Formula  Space group  Case  Theory  Remark  Result  expt.
SrSiN2  Cmce  fixed BaSiN2 cell  PBEsol  -  calculated VBM–CBM gap 2.16 eV  unstrained SrSiN2 (P21/c): optical gap = 4.2 eV (roughly, at an unstated temperature)
SbAs3S2Se4  Cm  -  r2SCAN+D3(BJ)  -  heat of formation -0.17 eV/atom  -
PdPtSi  F-43m  -  r2SCAN  -  crystal density 11.87 g/cm^3; average nearest-neighbor distance 2.465 Å; cell length a 5.693 Å; avg. NN distance at the Pd site (4 neighbors) 2.465 Å  -
Ru3IrNi2  P3m1  -  PET-OMat-S (machine-learned potential)  -  Hill-averaged shear modulus GH 126.2 GPa; Hill Young's modulus EH 326.0 GPa; C11 464.7 GPa; C12 172.0 GPa; C13 154.6 GPa; C33 459.6 GPa  -
Cd2Zn3Se3Te2  R3m  (11-20) biaxial strain, ε = -1%  HISS+SOC  -  calculated Eg^dir 0.995 eV; E_strain 1.716 meV atom⁻¹; average in-plane stress (tensile positive) -1.008 GPa  -
Ga4BNP4  R3m  -  optB88-vdW  -  calculated VBM–CBM gap 0.00 eV  -
Rb2CsKAg4S4  C2/m  -  r2SCAN  -  lowest zone-center optical phonon frequency (negative if imaginary) 46.31 cm⁻¹  -
Mg2ZrPt3  P4/mmm  -  PBEsol  -  atomic volume 16.1 Å³ per atom  -
CrSnO2  P63/mmc  -  HISS  -  lowest zone-center optical phonon frequency (negative if imaginary) 44.59 cm⁻¹  -
LaCuS2  R-3m  -  PBEsol  without LO-TO splitting  maximum zone-center phonon frequency (no LO-TO splitting) 422 cm⁻¹  -
PdMgSn  F-43m  -  HSE06  -  bulk modulus 84 GPa  -
Pt2Pd3Cu  P4/mmm  -  vdW-DF2  -  atomic volume 16.6 Å³ per atom  -